Simulation summary

Q: What does GAM give for TiAl2Cu2 [R-3m]?
A: The computed band gap is 0.00 eV.

Q: What does HSE06 give for the (11-20) surface of Nb2CN [P3m1] (4.6 Å film)?
A: The computed band gap is 0.00 eV.

Q: What does WC give for the (100) surface of CuAuSrSi2 [I-4m2, No. 119] (6.4 Å film)?
A: The computed band gap is 0.00 eV.

Task: estimate the r²SCAN result for the (110) surface of NiPd2Te4 [C2/m, No. 12] (7.6 Å film).
Answer: computed band gap 0.00 eV

Task: estimate the HSE06 result for NiCuAl2 [Fm-3m].
Answer: computed band gap 0.00 eV

Task: estimate the HSE06 result for the (100) surface of Pb3Au [I-42m, No. 121] (9.0 Å film).
Answer: computed band gap 0.00 eV
When bulk Pb3Au (tetragonal, I-42m) is measured, the band gap is 0 eV (a metal, no gap).

Q: What does GGA-PBEsol give for the (001) surface of CdO [Fm-3m, No. 225] (21.2 Å film)?
A: The computed band gap is 0.00 eV.
In experiments on bulk CdO (rocksalt, Fm-3m), the band gap is 0.84 eV (300 K, indirect).

Q: What does r²SCAN give for the (100) surface of Al2GaIn2As5 [C2, No. 5] (13.9 Å film)?
A: The computed band gap is 1.25 eV.

Q: What does GGA-PBEsol give for the (001) surface of Zn2Fe [Cmcm, No. 63] (10.5 Å film)?
A: The computed band gap is 0.00 eV.

Task: estimate the HISS result for Ag2CdSiSSe3 [Cm].
Answer: computed band gap 1.90 eV

Task: estimate the LDA result for the (100) surface of SnAu9 [C2/m, No. 12] (18.6 Å film).
Answer: computed band gap 0.00 eV

Task: estimate the HSE12s result for a two-dimensional crystal of WSSe [Pmma, No. 51] (2 layers).
Answer: computed band gap 1.74 eV
As measured, WSSe (P3m1) has an optical gap of 1.9 eV (film, 1 layer, 0 K, photoluminescence).

Q: What does HSE06 give for the (110) surface of Zn4Cu5Ag [P4/mmm, No. 123] (6.2 Å film)?
A: The computed band gap is 0.00 eV.

Q: What does rev-vdW-DF2 give for the (100) surface of Sc5AsSe4 [Immm, No. 71] (3.8 Å film)?
A: The computed band gap is 0.00 eV.

Q: What does HSE06 give for the (001) surface of PbTe2 [Pnnm, No. 58] (4.7 Å film)?
A: The computed band gap is 1.60 eV.

Task: estimate the SG4 result for the (010) surface of Zn2Au2Pd5 [C2/m, No. 12] (6.0 Å film).
Answer: computed band gap 0.00 eV

Q: What does LDA give for the (0001) surface of AuAl [P63/mcm] (9.5 Å film)?
A: The computed band gap is 0.00 eV.
As measured, bulk AuAl (monoclinic B31, P21/m) has a band gap of 0 eV (metallic, no gap).

Q: What does r²SCAN give for Zn2ZrSc [Cmcm, No. 63]?
A: The computed band gap is 0.00 eV.

Task: estimate the HSE06 result for the (001) surface of Ti2Te [I4/mmm, No. 139] (13.1 Å film).
Answer: computed band gap 0.00 eV

Task: estimate the HSEsol result for the (100) surface of MgSO4 [I-4, No. 82] (5.2 Å film).
Answer: computed band gap 7.34 eV

Q: What does GW (G0W0 from r2SCAN) give for the (100) surface of BaMgAsF [P4/nmm] (6.5 Å film)?
A: The computed band gap is 2.48 eV.

Q: What does HISS+SOC give for the (10-10) surface of InAu [P63/mmc, No. 194] (11.2 Å film)?
A: The computed band gap is 0.00 eV.
In experiments on bulk InAu (phase not stated), the band gap is 0 eV (a metal, no gap).

Task: estimate the HSE06 result for the (001) surface of ZrNiGe [Pnma] (3.6 Å film).
Answer: computed band gap 0.00 eV

Q: What does HSE06 give for the (10-11) surface of Y4SeS2 [R-3m] (13.3 Å film)?
A: The computed band gap is 0.00 eV.